formula & symmetry & system & functional & remark & result & experimental value \\
\hline
Al₄LuLiC₄ & P3̄m1 & (0001) surface plane & DFT (r2SCAN) & - & IP 2.77 eV & - \\
AgPbZrNbO6 & R3 & - & hybrid DFT (HSE06) & - & theoretical band gap E_g 4.04 eV & - \\
SF₇B & P2₁3 & - & hybrid DFT (HSE06) & - & theoretical minimum direct energy gap 7.71 eV & - \\
Ga₉Cu₃₇Si₆ & R3m & - & DFT (r2SCAN) & - & spectral bandwidth of optical hyperbolicity 0.00 eV; metric chroma (C*) 4; lightness index L* 86; a* 0.00; b* component in CIE L*a*b* color space 4; lowest of the three principal plasma energies 3.30 eV & - \\
Be₃Ni₂Si & R3m & (0001) surface plane, spin-restricted & DFT (r2SCAN) & - & surface energy per unit area 2.05 J/m2 & - \\
Be₅Ni₄Si₂ & P3̄m1 & - & DFT (r2SCAN) & - & minimum over directions of the r2SCAN phonon-limited resistivity ρ at 300 K 7.58 μΩ cm; r2SCAN electrical resistivity anisotropy ratio (max/min) 1.64; Ziman resistivity ρ_e-ph at T = 77 K (r²SCAN) 0.76 μΩ cm; r2SCAN relative temperature coefficient of the electron-phonon resistivity, d(ln ρ)/dT, at 300 K 0.436 % per K; Drude mean free time of electrons at 300 K from the r2SCAN functional 18.8 fs; intraband plasma energy at the r2SCAN level 5.47 eV & - \\
Bi₂O₃ & P4̄2₁c & - & r²SCANh & - & theoretical minimum direct energy gap 2.79 eV; theoretical E_gap with SO coupling 2.60 eV; crystallographic density D_x 8.95 g cm⁻³; energy relative to competing phases 8 meV atom⁻¹ & band gap 2.58 eV (β, tetragonal), band gap 2.58 eV (β, indirect), density 9.14 g/cm³ (β, tetragonal) \\
AlMnAsSe & Pmm2 & - & DFT (r2SCAN) & - & theoretical band gap E_g 1.72 eV & - \\
Ru₈MnLi & P6̄m2 & - & DFT (r2SCAN) & - & total magnetic moment per atom 0.00 Bohr magnetons per atom & - \\
Nb₈Zr & P3̄1m & - & DFT (r2SCAN) & - & formation energy per atom 0.04 eV atom⁻¹ & - \\
LiMg5Sn5VN12 & Pc & - & DFT (r2SCAN) & - & total magnetic moment per atom 0.00 Bohr magnetons per atom & - \\
TaZr₃LiN₆ & Ia3̄ & - & DFT (r2SCAN) & - & cell volume per atom 11.9 Å³ per atom & - \\
Tc₂Y & Pnnm & - & DFT (r2SCAN) & - & cell volume per atom 18.5 Å³ per atom & Tc2Y (P63/mmc): volume 18.43 Å³/atom (diffraction) \\
As₄S₃ & R3m & - & DD-r²SCANH with spin-orbit coupling & - & excess of the smallest direct bandgap over the fundamental bandgap at the DD-r2SCANH level 0.45 eV & - \\
ZnHgGeTe₄ & I4̄ & temperature: 300 & r²SCAN+rVV10 & - & r2SCAN-BTE phonon thermal conductivity at 300 K, maximised over all directions 1.60 W m⁻¹ K⁻¹; isotopically pure average lattice thermal conductivity at 300 K (r2SCAN, BTE) 1.53 W m⁻¹ K⁻¹; r2SCAN BTE 4ph share of heat-carrying phonon scattering at T = 300 K 14.6 %; MFP below which phonons contribute 50% of κ_lat at 300 K (r²SCAN, BTE) 72.0 nm; r2SCAN phonon thermal conductivity in the a direction at 300 K from Boltzmann transport theory 1.48 W m⁻¹ K⁻¹; κ_L along b at 300 K (r2SCAN, phonon BTE) 1.48 W m⁻¹ K⁻¹ & - \\
SrSn2Bi2 & R-3m & (0001) surface & DFT (r2SCAN) & - & work function φ 3.82 eV & - \\
PdMg₅Yb & Cmcm & - & DFT (r2SCAN) & - & total magnetic moment per atom 0.00 Bohr magnetons per atom & - \\
ZnNi₆ & R3̄ & - & DFT (r2SCAN) & - & largest atomic magnetic moment 0.66 Bohr magnetons; saturation magnetization 0.54 T; magnitude of the spin polarization at the Fermi level 68 %; energy change from FM to the most stable non-FM ordering 43 meV per magnetic atom & - \\
BiLa₆Se₇ & R3 & - & DFT (r2SCAN) & - & formation energy per atom -2.16 eV atom⁻¹ & - \\
Na₃SbSeS₃ & R3c & - & r²SCAN+rVV10 & - & incompressibility 24 GPa & - \\
Pd6PbSn & P4/mmm & - & DFT (r2SCAN) & - & shear modulus μ 55 GPa; Young's modulus 147 GPa & - \\
Mn4GaS5 & I4/m & double counting: fixed, bands: r2scan, kelvin: 600 & r²SCAN+DMFT at 600 K with a fixed double counting, paramagnetic, with an assumed rate for phonons & - & DMFT-calculated specific electrical resistance at 600 K 404 μΩ cm; DMFT thermopower in the paramagnetic state at 600 K -2 μV K⁻¹ & - \\
NiTe & R3m & spin-orbit: if heavy & Ziman's formula (on r²SCAN's electron-phonon coupling, with PBEsol's spin-orbit correction) & - & temperature coefficient of the phonon-limited resistivity at 300 K (r2SCAN, with any spin-orbit correction) 0.356 % per K & - \\
Ga₃RbS₅ & P2₁/c & - & r²SCAN+rVV10 & - & shear modulus μ 15 GPa; Young's modulus 38 GPa & - \\
Fe₂SrO₄ & Cmc2₁ & - & DFT (r2SCAN) & - & crystallographic density D_x 4.45 g cm⁻³; energy relative to competing phases -26 meV atom⁻¹; crystal binding energy relative to isolated atoms 5.38 eV atom⁻¹ & - \\
Sc₂NaPS₂ & R3̄m & - & r²SCAN+rVV10 & - & total magnetic moment per atom 0.00 Bohr magnetons per atom & - \\
GaZn₂Cu₃ & P2/c & - & DFT (r2SCAN) & - & shear modulus μ 48 GPa; Young's modulus 128 GPa & - \\
Li5Cu3Ti4O12 & C2/m & - & r²SCAN+U & without LO-TO splitting & highest Γ-point phonon frequency 758 cm-1 & - \\
CoLa₃O & Pnma & - & DFT (r2SCAN) & - & energy relative to competing phases 38 meV atom⁻¹; N(E_F) 0.49 per eV per atom & - \\
ScLuGe₂ & Pmmn & spin-orbit: if heavy & Eliashberg theory (on r²SCAN's linear response, with PBEsol's spin-orbit correction) & - & isotropic Eliashberg T_c (r2SCAN, SOC-corrected where applicable) 0.0 K; anisotropic Eliashberg T_c (r2SCAN, with any spin-orbit correction) 0.0 K; r2SCAN electron-phonon coupling constant λ including any spin-orbit correction 0.30; α²F-weighted log-average phonon energy from r2SCAN, including any correction for SOC 16.8 meV; Sommerfeld constant from r2SCAN with any spin-orbit coupling correction included 5.25 mJ/(mol K²); product λ⟨ω²⟩ of EPC constant and mean square phonon frequency 115 meV² & - \\
CdSbAs & I212121 & temperature: 600, bands: hse06, carriers: holes, doping: 19 & AMSET without the carriers' screening of phonons (r²SCAN's bands fitted to HSE06's, with spin-orbit coupling) & - & p-type carrier mobility at 600 K computed with AMSET 85 cm² V⁻¹ s⁻¹; second-best-axis μ_p at 600 K computed with AMSET 114 cm² V⁻¹ s⁻¹; Fröhlich scattering fraction for holes in the impurity-free crystal at 600 K 98 %; intrinsic hole–polar-phonon scattering rate at 600 K 64.7 per ps; AMSET-calculated mobility at 600 K for a hole concentration of 10¹⁹ cm⁻³ 72 cm² V⁻¹ s⁻¹; AMSET-predicted p-type electrical conductivity at a carrier density of 10¹⁹ cm⁻³ and T = 600 K 115 S/cm & - \\
Zn₅Ba & P6/mmm & spin-orbit: if heavy & DFT (r2SCAN) & - & α²F-weighted log-average phonon energy from r2SCAN, including any correction for SOC 9.9 meV; intrinsic London penetration depth from r²SCAN, with any correction for spin-orbit coupling 47 nm; intrinsic coherence length ξ_0 (r²SCAN, SOC-corrected where applicable) 203 nm; relative width of the superconducting gap distribution on the Fermi surface in r2SCAN, with any spin-orbit coupling correction 30 %; product λ⟨ω²⟩ of EPC constant and mean square phonon frequency in r2SCAN, with any SOC correction 93 meV²; clean-limit depairing current density 22 MA/cm² & - \\